Calculated properties

According to SCAN, orthorhombic ordered Hg₀.₄Zn₀.₆S₀.₈Se₀.₂ (Imm2) has a calculated smallest direct gap of 0.839 eV. At the LDA level, Pd2GeSi (Cm) shows an average volume per atom of 14.8 Å3/atom. According to HSE06, the (010) surface of BiSeI (Pnma) (4.2 Å film) has a calculated smallest direct gap of 2.813 eV. Measurements on BiSeI (Pnma) find a smallest direct gap of 1.39 eV (film, room-temperature photoluminescence peak). At the WC level, tetragonal γ-lithium aluminum oxide(001) (4.7 Å slab) (remark: doubtful: it includes the strain energy of another functional's geometry) shows a surface energy of 1.63 J/m^2.